[r2SCAN] CuRu4Ti5 in P4/m: V/N = 14.4 Å³/atom
[HSE06] AlGa3Mn3O12Y in R-3 (remark: not the ground state): V/N = 9.7 Å³/atom
[r²SCAN+D3(BJ)] Br2SeSr2 in R-3m: V/N = 34.1 Å³/atom
[r²SCAN+D3(BJ)-ATM] AlBiO4 in Cmmm: V/N = 11.1 Å³/atom
[PBEsol] La3Ag3Ga6Al2In in F222: V/N = 20.3 Å³/atom
[PBEsol] half-Heusler BiLiMg: V/N = 25.6 Å³/atom
[r²SCAN+D3(BJ)-ATM] SrAg2Te2 in C2/c: V/N = 30.5 Å³/atom
[SCAN+rVV10] FNb2O7Sb in Cmmm: V/N = 11.9 Å³/atom
[r2SCAN] LaSe2 (lanthanum diselenide) in Immm: V/N = 29.7 Å³/atom
[SevenNet-0 (machine-learned potential)] MnV2B4 in Imm2: V/N = 8.3 Å³/atom
[MACE-MPA-0 (machine-learned potential)] Ag2Cu4Ni in R3m: V/N = 13.8 Å³/atom
[PBEsol] CoFe4Mn2Ni5 in Pmm2: V/N = 10.6 Å³/atom
[r2SCAN] Ge3Se4 in C2/m: V/N = 23.0 Å³/atom
[PET-MAD-S 1.6 (machine-learned potential)] Br6CsGeSb in P312: V/N = 41.5 Å³/atom
[r2SCAN] CsRbK2Pt2Te4 in C2: V/N = 35.2 Å³/atom
[PBEsol] NPSi2 in P2/m: V/N = 16.3 Å³/atom
[r²SCAN+rVV10] Al3CuRh2 in P2/m: V/N = 13.1 Å³/atom
[AM05] KO9Rb2Ta3 in P3m1: V/N = 13.0 Å³/atom
[rev-vdW-DF2] ZrS2 (zirconium(IV) sulfide) in R-3m: V/N = 23.0 Å³/atom
[r²SCAN+rVV10] AlAuNiZr in P-3m1: V/N = 16.4 Å³/atom
[MACE-MPA-0 (machine-learned potential)] Ag2Al2SO3 in C2: V/N = 15.0 Å³/atom
[PBEsol] ordered HfAs0.5P0.5 in R3m: V/N = 18.3 Å³/atom
[r2SCAN] NiPt4Ru in Amm2: V/N = 14.6 Å³/atom
[r2SCAN] Ge2Pt2Y in P4/nmm: V/N = 18.4 Å³/atom
[MACE-MPA-0 (machine-learned potential)] SSe4Sn4 in Cm: V/N = 27.4 Å³/atom
[r2SCAN] BrCl6CsCuK in I-4m2: V/N = 29.7 Å³/atom
[PBEsol] Al2Mg3O8Si in Cm: V/N = 10.0 Å³/atom
[r2SCAN] IrRh4 in R-3m: V/N = 13.8 Å³/atom
[PBEsol] AlCa4Cu6InSn8 in I-42m: V/N = 21.5 Å³/atom
[LDA] SrBa2NSb in P4/mmm: V/N = 29.6 Å³/atom
[HSE03] A15 PtV3 in Pm-3n: V/N = 13.5 Å³/atom [experiment: volume 13.89 Å³/atom (diffraction)]
[rev-vdW-DF2] Nb3TaTe4Ti4 in I4mm: V/N = 21.0 Å³/atom